DFT results

ordered Mo₀.₇₅W₀.₂₅O₃ (Cm, No. 8), biaxial ε_∥ = -2.4%, (001) plane; r2SCAN (remark: doubtful); mean electronic relative permittivity: 5.317; long-wavelength refractive index (mean over directions): 2.306
paramontroseite VO₂, biaxial ε_∥ = +1.2%, (010) plane; SevenNet-0 (machine-learned potential); volume: 11 Å³/atom [measured: unstrained VO2 (Pnma): volume 11.21 Å³/atom (diffraction)]
ordered Hg₀.₆Zn₀.₄Te (I4̄m2, No. 119), uniaxially strained by -1.2% along [001]; BEEF-vdW (remark: doubtful: the differences between the cells may be largely numerical noise or rounding; without LO-TO splitting); highest zone-center phonon: 171 cm-1
Ca₂MgSe₃ (P3̄m1, No. 164); r2SCAN; hole mass (harmonic mean over directions): 0.448 m_e
NbV₂C (Cmcm, No. 63); r2SCAN; lowest optical phonon at the zone centre (negative if imaginary): 175.3 cm⁻¹
In4GaN2Sb3 (R3m); PBEsol; volume: 25 Å³/atom
MgO (P63/m); PBEsol; lowest optical phonon at the zone centre (negative if imaginary): 132.2 cm⁻¹; mean lattice thermal conductivity at 300 K: 34.94 W/(m K); lattice thermal conductivity across the c axis at 300 K: 22.87 W/(m K); lattice thermal conductivity along the c axis at 300 K: 59.07 W/(m K); mean lattice thermal conductivity at 300 K with a single isotope of each element: 36.90 W/(m K) [measured: MgO (Fm-3m): thermal conductivity 60 W/(m K) (295 K), thermal conductivity 38 W/(m K) (ceramic, 298 K); MgO (cubic, Fm-3m): thermal conductivity 37.7 W/(m K) (311 K)]
ScIn₂AlN₄ (P2/m, No. 10); PBEsol; hole mass (harmonic mean over directions): 0.447 m_e; shear modulus (Hill average): 117.5 GPa; Young's modulus (Hill average): 295.5 GPa; Poisson's ratio (Hill average): 0.257; longitudinal speed of sound in a polycrystal: 7.355 km/s
HfS₂ (I4/m, No. 87); PBEsol (remark: doubtful); lattice thermal conductivity across the c axis at 300 K: 2.163 W/(m K)
Cu₅InSb (P4/mmm, No. 123); r2SCAN; density: 8.509 g/cm³; mean distance to the nearest neighbour: 2.661 Å; lattice constant a: 3.764 Å; lattice constant c: 7.637 Å; mean distance from the Cu site to its first shell of neighbours: 2.679 Å
Au₄Al₂Sn₃BiSb₂ (I4̄2m, No. 121); PBEsol; formation energy: -0.1 eV/atom
ordered Sc₀.₅Al₀.₅N (P3m1, No. 156), biaxial ε_∥ = +2%, (112̄0) plane; PBEsol; volume: 13 Å³/atom